compound & space group & expt. & method & result \\
\hline
Ni6Pd2N & Fm-3m & - & r2SCAN & unscreened plasma energy of free electrons 3.19 eV; plasmonic quality −ε1/ε2 at 633 nm 0.41; sunlight absorbed by an opaque piece 35 %; daylight through a 10 nm film 21 %; mean interband ε2 from 800 to 2500 nm 53 \\
MgPd$_4$Zn$_2$Sn & P4/mmm, tetragonal & - & r2SCAN & unscreened plasma energy of free electrons 6.95 eV; least unscreened plasma energy over polarisations 6.25 eV; lowest plasmon 12.20 eV; plasmonic quality −ε1/ε2 at 633 nm 1.6; sunlight absorbed by an opaque piece 27 %; daylight through a 10 nm film 54 % \\
AgSb$_4$Se$_7$ & P$\bar{3}$m1, trigonal & - & r²SCAN+rVV10 & unscreened plasma energy of free electrons 1.79 eV; least unscreened plasma energy over polarisations 0.78 eV; lowest plasmon 16.91 eV; sunlight absorbed by an opaque piece 51 %; daylight through a 10 nm film 15 %; width of hyperbolic range 0.00 eV \\
Nb$_2$Co & I4/mcm, tetragonal & - & r2SCAN & unscreened plasma energy of free electrons 3.67 eV; lowest plasmon 10.33 eV; plasmonic quality −ε1/ε2 at 633 nm 0.17; sunlight absorbed by an opaque piece 35 %; daylight through a 10 nm film 15 %; width of hyperbolic range 0.00 eV \\
Li$_4$Au$_2$CdAl & P$\bar{4}$m2, tetragonal & - & r2SCAN & unscreened plasma energy of free electrons 6.48 eV; least unscreened plasma energy over polarisations 6.03 eV; lowest plasmon 3.64 eV; width of clear window above plasmon 0.00 eV; plasmonic quality −ε1/ε2 at 633 nm 3.4; sunlight absorbed by an opaque piece 17 % \\
Sc$_2$MgAl & P4/mmm, tetragonal & - & r2SCAN & unscreened plasma energy of free electrons 3.36 eV; lowest plasmon 13.15 eV; plasmonic quality −ε1/ε2 at 633 nm 0.18; sunlight absorbed by an opaque piece 41 %; daylight through a 10 nm film 23 %; width of hyperbolic range 0.00 eV \\
indium metal & Cmcm, orthorhombic & In (I4/mmm): plasma energy 10.9 eV (unrestricted Drude plus two-Lorentz fit) & r2SCAN & unscreened plasma energy of free electrons 9.92 eV; least unscreened plasma energy over polarisations 9.29 eV; lowest plasmon 11.03 eV; plasmonic quality −ε1/ε2 at 633 nm 2.4; sunlight absorbed by an opaque piece 10 %; daylight through a 10 nm film 15 % \\
Sc$_6$P$_5$Cl & C2/m, monoclinic & - & r2SCAN & unscreened plasma energy of free electrons 3.82 eV; least unscreened plasma energy over polarisations 3.76 eV; lowest plasmon 18.07 eV; sunlight absorbed by an opaque piece 61 %; daylight through a 10 nm film 42 %; width of hyperbolic range 0.00 eV \\
CaZnPb & P6$_3$mc, hexagonal & - & r2SCAN & unscreened plasma energy of free electrons 1.62 eV; least unscreened plasma energy over polarisations 1.18 eV; lowest plasmon 11.59 eV; interband onset 0.47 eV; sunlight absorbed by an opaque piece 43 %; daylight through a 10 nm film 8 % \\
V$_2$FeRh & P4/mmm, tetragonal & - & r2SCAN & unscreened plasma energy of free electrons 5.04 eV; least unscreened plasma energy over polarisations 4.98 eV; lowest plasmon 12.14 eV; plasmonic quality −ε1/ε2 at 633 nm 0.19; sunlight absorbed by an opaque piece 37 %; daylight through a 10 nm film 21 % \\
SrLa$_3$Al$_8$ & R3m, rhombohedral & - & r2SCAN & unscreened plasma energy of free electrons 3.36 eV; least unscreened plasma energy over polarisations 3.22 eV; lowest plasmon 12.93 eV; plasmonic quality −ε1/ε2 at 633 nm 0.17; sunlight absorbed by an opaque piece 36 %; daylight through a 10 nm film 19 % \\
NbNiAs$_2$ & Pnma, orthorhombic & - & r2SCAN & unscreened plasma energy of free electrons 2.70 eV; least unscreened plasma energy over polarisations 2.34 eV; lowest plasmon 20.98 eV; sunlight absorbed by an opaque piece 47 %; daylight through a 10 nm film 26 %; width of hyperbolic range 0.00 eV \\